{"formula": "MgBa2Se2F2", "sg": "P-4m2", "xc": "r2SCAN meta-GGA", "formation energy [eV per atom]": -2.90}
{"formula": "SnNbTi2S8", "sg": "P2/m", "case": "at the lattice parameters of Hf2NbSnS8", "xc": "rVV10", "DOS within ~0.4 eV of EF [states/eV per atom]": 0.350}
{"formula": "Si3ZrO8", "sg": "P-42m", "xc": "DFT (PBEsol)", "min. optical phonon freq. at Γ (imag. as negative) [1/cm]": -184.7, "ε∞ (isotropic average)": 4.058, "mean long-wavelength refractive index": 2.014, "birefringence Δn (ne − no)": -0.030}
{"formula": "C4N5S3", "sg": "P-1", "case": "+2% strain along [010], no Poisson relaxation", "xc": "HSE06+D3(BJ)", "DOS within ~0.4 eV of EF [states/eV per atom]": 0.153}
{"formula": "AgLiSc2Te4", "sg": "Ima2", "xc": "r²SCANh", "computed band gap Eg [eV]": 1.11}
{"formula": "NaTe", "sg": "P63/mmc", "case": "at 0.5 GPa", "xc": "OFR2", "cell volume per atom [Å³/atom]": 30.6}
{"formula": "Y5Zn3", "sg": "P63/mcm", "xc": "SevenNet-0 (machine-learned potential)", "cell volume per atom [Å³/atom]": 26.3}
{"formula": "CsAlS2", "sg": "C2/c", "case": "on the lattice of CsAlSe2", "xc": "TASK", "remark": "doubtful", "directionally averaged hole effective mass (harmonic mean) [mₑ]": 2.809}
{"formula": "GaAlAg4Y6", "sg": "C2/m", "case": "(010)-plane biaxial strain: +0.8%", "xc": "DFT (PBEsol)", "cell volume per atom [Å³/atom]": 23.1}
{"formula": "C12H12Br4CuN2", "sg": "P-1", "case": "P = 2 GPa", "xc": "HSE06+D3(BJ)", "computed band gap Eg [eV]": 0.00}
{"formula": "Bi2Eu3", "sg": "R-3c", "xc": "DFT (PBEsol)", "B0 [GPa]": 24}
{"formula": "HfCl4 (hafnium tetrachloride)", "sg": "P2/c", "case": "(001)-plane biaxial strain: +1%", "xc": "SCAN", "computed band gap Eg [eV]": 4.33}
{"formula": "Pt2PdMg4", "sg": "R-3m", "xc": "WC", "DOS within ~0.2 eV of EF [states/eV per atom]": 0.320}
{"formula": "Sr2ZrPt3Sb4", "sg": "P-4m2", "case": "+2.4% biaxial strain in the (001) plane", "xc": "LDA+SOC", "remark": "doubtful", "elastic strain energy [meV/atom]": 7.711}
{"formula": "C8H20Cu2I2N4S4", "sg": "P-1", "xc": "vdW-DF-cx", "computed Eg (direct) [eV]": 2.045}
{"formula": "CrCoS2Br2", "case": "2D form, uniaxial strain εxx = -1%, x ∥ shortest lattice vector", "xc": "DFT (PBEsol)", "transverse in-plane strain ε_trans [%]": 0.084}
{"formula": "Ti5Cu7", "sg": "P-3m1", "xc": "EAM (force field)", "C44 [GPa]": 24.39, "Poisson's ratio (Voigt–Reuss–Hill average)": 0.353, "aggregate compressional wave velocity VP [km s⁻¹]": 4.982, "transverse acoustic velocity vT in polycrystalline form [km s⁻¹]": 2.372, "Debye temperature from elastic wave velocities [K]": 329.0}
{"formula": "AuKS2", "sg": "Cmcm", "xc": "PET-OMat-S (machine-learned potential)", "cell volume per atom [Å³/atom]": 32.8}
{"formula": "Mo2Ba2CO5", "sg": "P4/mmm", "xc": "DFT (PBEsol)", "min. optical phonon freq. at Γ (imag. as negative) [1/cm]": 95.15}
{"formula": "MgAg2SiO4", "sg": "I-4", "xc": "PET-MAD-S 1.6 (machine-learned potential)", "cell volume per atom [Å³/atom]": 13.0}
{"formula": "AgCuCs4As2", "sg": "C2/m", "xc": "TM", "remark": "doubtful: it includes the strain energy of another functional's geometry", "formation energy [eV per atom]": -0.32}
{"formula": "Cu2CdSnS4 (CCdTS)", "sg": "Pmm2", "xc": "r2SCAN meta-GGA", "remark": "doubtful: it includes the strain energy of another functional's geometry", "formation energy [eV per atom]": -0.49}
{"formula": "Sc4ZnC2Pb", "sg": "P-6m2", "xc": "r2SCAN meta-GGA", "formation energy [eV per atom]": -0.63}
{"formula": "ScLuSb", "sg": "I4/mmm", "xc": "LDA (VWN)", "DOS within ~0.2 eV of EF [states/eV per atom]": 1.287}
{"formula": "TaGeBi", "sg": "P4/nmm", "xc": "vdW-DF3-opt2", "DOS within ~0.2 eV of EF [states/eV per atom]": 0.357}
{"formula": "SnCd2Se3S", "sg": "Cm", "case": "+3.6% [001] uniaxial strain", "xc": "HSE06 hybrid DFT", "computed Eg (direct) [eV]": 2.125, "directionally averaged hole effective mass (harmonic mean) [mₑ]": 0.467, "elastic strain energy [meV/atom]": 3.858, "uniaxial stress (tension positive) [GPa]": 1.353}
{"formula": "C4H4S2", "sg": "P21", "xc": "HSE06+BSE", "binding energy of the lowest zero-momentum exciton [eV]": 2.292, "first bright exciton energy EX [eV]": 1.940}
{"formula": "AlCuNi", "sg": "Imma", "case": "P = 4.5 GPa", "xc": "optB88-vdW", "DOS within ~0.2 eV of EF [states/eV per atom]": 0.490}
{"formula": "Sb (antimony)", "sg": "Cmmm", "expt.": "Sb (R-3m): volume = 29.99 Å³/atom (78 K, diffraction)", "xc": "r2SCAN meta-GGA", "cell volume per atom [Å³/atom]": 29.4}
{"formula": "Cu2ZnGeSTe3", "sg": "Cm", "case": "+2.4% biaxial strain in the (001) plane", "xc": "r2SCAN meta-GGA", "DOS within ~0.2 eV of EF [states/eV per atom]": 0.041, "elastic strain energy [meV/atom]": 6.203, "mean in-plane stress σ∥ (positive = tensile) [GPa]": 1.652}
{"formula": "Ag4C4N4Te3S", "sg": "Pm", "case": "(001)-plane biaxial strain: +1.5%", "xc": "DFT (PBEsol)", "lattice parameter a [Å]": 7.534, "lattice parameter b [Å]": 4.549, "unit-cell parameter c [Å]": 11.55, "ρ [g/cm³]": 3.991, "average distance from each atom to its closest neighbor [Å]": 1.613, "min. Ag–1NN distance [Å]": 2.149}
{"formula": "InPd6Mg", "sg": "P4/mmm", "xc": "vdW-DF2", "cell volume per atom [Å³/atom]": 17.6}